Simulation summary

Within PET-OMAD-S (machine-learned potential), BeMg3S3Se (R3m, no. 160) is found to have a lowest optical phonon at the zone centre (negative if imaginary) of 36.78 cm⁻¹.
In2GaAlS6 (Cm) was studied in SevenNet-0 (machine-learned potential), where its lowest optical phonon at the zone centre (negative if imaginary) equals 49.06 cm⁻¹.
Within PBEsol, SiGe (C2/c) (at 0.5 GPa) is found to have a hole mass (harmonic mean over directions) of 0.149 m_e.
Cd3Se4Zn (P3m1, no. 156) (biaxially strained by -0.75% in the (0001) plane) was studied in HSE06@PBE, where its calculated band gap equals 1.5 eV.
When unstrained CuO4Rh2 (tetragonally distorted spinel, I41/amd) is measured, the ordered moment is 0.56 μB (powder, for Cu, 4 K, neutron scattering). Within PBEsol, CuO4Rh2 (Fd-3m, no. 227) (+1.5% uniaxial deformation along [110]) is found to have a largest spin moment on one atom of 0.225 μB and an energy relative to the unstrained cell of 0.582 meV/atom.
AlB2N3 (R-3c, no. 167) was studied in rev-vdW-DF2, where its lowest optical phonon at the zone centre (negative if imaginary) equals 12.25 cm⁻¹.
Within PBEsol, MoN2W (Cm, no. 8) is found to have a volume of 10 Å³ per atom.
Within HSE06, CdTiPAs (R3m) (+2% biaxial strain in the (0001) plane) is found to have a calculated band gap of 1.2 eV.
Within PBE+D4, Al2Ga3P5 (R3m, no. 160) (at the lattice parameters of Ga3Al2As5) is found to have a mean electron mass of 0.10 electron masses.
Within SCAN, ZrS2 (Pca21) is found to have a calculated smallest direct gap of 1.456 eV.
Within PET-OMat-S (machine-learned potential), B2 CuSc (Pm-3m, no. 221) is found to have a shear modulus (Hill average) of 36.69 GPa, a Young's modulus (Hill average) of 96.34 GPa, an elastic constant C11 of 117.9 GPa, an elastic constant C12 of 69.85 GPa and an elastic constant C44 of 48.74 GPa.
In the lab, SrTiO3 (Pm-3m) shows an electron mass of 1.5 mₑ (a cyclotron mass, at a low temperature, by quantum oscillations, on electron-doped single crystals). Within PBE, cubic perovskite strontium titanium trioxide is found to have a mean electron mass of 0.54 electron masses.